When Ag2Na3Cl5 (space group No. 12) (+0.75% uniaxial strain along [001]) is calculated with GGA-PBE, the calculated band gap E_g is 2.47 eV.

When GeBi4Te7 (space group No. 164) (+3% biaxial strain in the (0001) plane) is calculated with rev-vdW-DF2 (remark: doubtful: the gap is so narrow that the bands may be inverted), the harmonic mean of the directional hole effective masses is 0.080 mₑ.

When LaCeH4 (space group No. 166) is calculated with GGA-PBE, the density of electronic states g(E) within roughly 0.2 eV on either side of the Fermi level is 1.236 states/eV per atom, the spin polarization near E_F is 69.15 % and the highest spin moment of any atom is 0.774 μ_B.

We ran r²SCAN on SnSi6C7 (space group No. 160) (at 2 GPa) and found that its harmonic mean of the directional hole effective masses is 0.605 mₑ.

We ran GGA-PBEsol on wurtzite InP (space group P63mc) and found that its mean atomic volume is 25.3 Å³ per atom. When InP (F-43m) is measured, the volume is 25.41 Å³/atom (diffraction).

When LaNbO4 (space group Pmc21) is calculated with GGA-PBE, the heat of formation is -3.11 eV per atom.

When a sheet of CrSBr (chromium sulfide bromide) (-1.2% uniaxial strain in its plane, at right angles to a shortest lattice vector) is calculated with GGA-PBE, the valence band maximum below the vacuum level is 5.85 eV.

When NiAgAsCl (space group No. 160) (at 10 GPa) is calculated with PBE+rVV10L, the mean atomic volume is 16.1 Å³ per atom.

When Co (cobalt) (space group No. 225) (spins ferromagnetic) is calculated with DFT-LDA, the density of electronic states g(E) within roughly 0.4 eV on either side of the Fermi level is 1.134 states/eV per atom, the spin polarization near E_F is -55.73 % and the highest spin moment of any atom is 1.644 μ_B. Measurements on Co (cubic close-packed (fcc), nanocrystalline, Fm-3m) find an ordered moment of 1.8 μB (film, 21.6 nm, for Co, 300 K, SQUID magnetometry).

We ran PBE+U on EuB2S4 (space group No. 14) and found that its net spin moment is 1.00 Bohr magnetons per atom.

We ran HSE06@PBE on a sheet of Sb2Te3 (antimony telluride) (+0.5% biaxial strain in its plane) (remark: doubtful: the step to a band edge, which was taken from another method's bands, may not hold here) and found that its calculated band gap E_g is 1.04 eV.

We ran PET-OMat-S (machine-learned potential) on TiTaSi4 (space group P21/m) (P21/m order with 67% unlike pairs) and found that its heat of formation is -0.44 eV per atom.

We ran GGA-PBEsol on CsCl-type MnV and found that its elastic-constant Debye temperature T_D is 602.3 K.

When BaSnS2 (space group R-3m) is calculated with GGA-PBEsol, the calculated direct gap E_g,dir is 1.260 eV. As measured, BaSnS2 (monoclinic, P21/c) has a band gap of 2.4 eV.

We ran HSE06@PBE on MoWPb2O8 (space group No. 82) (+3% biaxial strain in the (100) plane) (remark: doubtful: the step to a band edge, which was taken from another method's bands, may not hold here) and found that its calculated band gap E_g is 4.42 eV.

When GeO2 (germanium dioxide) (space group No. 56) is calculated with GGA-PBE, the harmonic mean of the directional hole effective masses is 2.954 mₑ.

When TiNiGe2 (space group Pmn21) (-2.25% uniaxial strain along [100], other dimensions held) is calculated with SevenNet-0 (machine-learned potential) (remark: doubtful: it relaxed to a cell whose proportions differ from the given one's by over 8%), the strain-induced change in total energy is 5.433 meV atom⁻¹ and the uniaxial tensile stress (negative in compression) is -5.399 GPa.

When ReSSe (space group No. 187) is calculated with r2SCAN+D3(BJ), the heat of formation is -0.27 eV per atom.

When CdCl2 (cadmium chloride) (space group No. 166) is calculated with PET-OMat-S+D3(BJ) (machine-learned potential), the mean atomic volume is 25.2 Å³ per atom. When CdCl2 (R-3m) is measured, the volume is 24.94 Å³/atom (diffraction).

We ran GGA-PBEsol on 2H-silicon carbide (space group No. 186) and found that its static dielectric constant is 10.6. Experiment gives SiC (hexagonal, P63mc) a static permittivity of 10.3.

When Ni2BaGeSi (space group No. 107) is calculated with GGA-PBEsol, the density of electronic states g(E) within roughly 0.2 eV on either side of the Fermi level is 0.585 states/eV per atom.

When TiCrO4 (space group Pmn21) is calculated with r²SCAN (remark: doubtful: it includes the strain energy of another functional's geometry), the heat of formation is -2.67 eV per atom.

When Ga2In2SSe3 (space group No. 156) (+3% biaxial strain in the (0001) plane) is calculated with PET-OMat-S+D3(BJ) (machine-learned potential) (remark: without LO-TO splitting), the highest-frequency Γ mode without LO–TO splitting is 269 cm-1.

We ran GGA-PBEsol on Zn3SSe2 (space group Cmc21) and found that its mean atomic volume is 21.2 Å³ per atom.

We ran GGA-PBEsol on Co3Ag (space group Pmmm) and found that its net spin moment is 1.24 Bohr magnetons per atom.

We ran PET-MAD-S 1.6 (machine-learned potential) on LaCsSeTe (space group No. 25) and found that its lowest zone-center optical phonon frequency (negative if imaginary) is 22.30 cm-1.

We ran GGA-PBEsol on cinnabar-type mercury telluride (-1% biaxial strain in the (0001) plane) and found that its mean atomic volume is 28.8 Å³ per atom. As measured, unstrained HgTe (F-43m) has a volume of 33.85 Å³/atom (diffraction).

When Bi4InCdSr2 (space group No. 119) is calculated with LAK, the density of electronic states g(E) within roughly 0.2 eV on either side of the Fermi level is 0.270 states/eV per atom.

When Fe4Mn (space group I4/mmm) is calculated with PET-OMat-S (machine-learned potential), the lowest zone-center optical phonon frequency (negative if imaginary) is 166.3 cm-1.

We ran GGA-PBEsol on CsRbSr2I6 (space group P4/mmm) and found that its calculated direct gap E_g,dir is 3.694 eV.

We ran PET-OMat-S (machine-learned potential) on β-quartz silica (+1.5% biaxial strain in the (0001) plane) (remark: without LO-TO splitting) and found that its highest-frequency Γ mode without LO–TO splitting is 1149 cm-1. Measurements on unstrained SiO2 (rutile (stishovite), P42/mnm) find a highest zone-centre phonon of 967 cm⁻¹ (Raman scattering).

When Ni2Li2F7 (space group No. 46) is calculated with r²SCAN, the net spin moment is 0.09 Bohr magnetons per atom.